PBEsol predicts that Na3Ba2SrAsSb2 in Amm2, #38 has a cell volume per atom of 31.8 Å^3/atom.
PBEsol predicts that Ba2NiAg3Si2 in P3m1, #156 (under 4 GPa) has a cell volume per atom of 21.7 Å^3/atom.
r2SCAN gives Ni7AlGe2 in I4/mmm, #139 a cell volume per atom of 12.3 Å^3/atom.
In the lab, CaMoO4 (I41/a) at ambient pressure shows a volume of 12.99 Å³/atom (298 K, diffraction). PBEsol predicts that powellite (calcium molybdate) (under 8 GPa) has a cell volume per atom of 11.8 Å^3/atom.
Experimentally, Nb4GaS8 (F-43m) at ambient pressure has a volume of 19.15 Å³/atom (50 K, diffraction). GFN1-xTB (tight binding) predicts that Nb4GaS8 in F-43m, #216 (under 8 GPa) has a cell volume per atom of 16.1 Å^3/atom.
r2SCAN gives ZnHg2S2Se in Cmc21 a cell volume per atom of 24.8 Å^3/atom.
r2SCAN+rVV10 gives carbon disulphide in P42/mnm, #136 a cell volume per atom of 26.4 Å^3/atom.
mBEEF predicts that ScAgSe2 in P-3m1, #164 has a cell volume per atom of 22.2 Å^3/atom.
PET-MAD-S 1.6 (machine-learned potential) gives ordered In0.75Al0.25Sb in C2/m, #12 (C2/m site ordering, fraction of unlike pairs = 46%) a cell volume per atom of 26.9 Å^3/atom.
Measurements on CO2 (Pa-3) at ambient pressure find a volume of 14.82 Å³/atom (150 K, diffraction). HSE06+D3 gives carbon dioxide in Pbcn, #60 (under 4.5 GPa) a cell volume per atom of 11.8 Å^3/atom.
MACE-MPA-0 (machine-learned potential) predicts that Sc3In2Ga2N7 in R3m, #160 has a cell volume per atom of 11.4 Å^3/atom.
PBEsol gives ordered PbS0.8Se0.2 in I4/m, #87 a cell volume per atom of 26.2 Å^3/atom.
r2SCAN+rVV10 gives HfNbZrS6 in R3, #146 a cell volume per atom of 21.4 Å^3/atom.
MACE-MPA-0 (machine-learned potential) gives Ba3Sn2O7 in Cmmm a cell volume per atom of 16.7 Å^3/atom.
r2SCAN+D3(BJ) gives C18H10S4 in P-1, #2 (under 6 GPa) a cell volume per atom of 9.5 Å^3/atom.
r2SCAN gives ordered Cd0.6Zn0.4S in I-4m2, #119 a cell volume per atom of 22.9 Å^3/atom.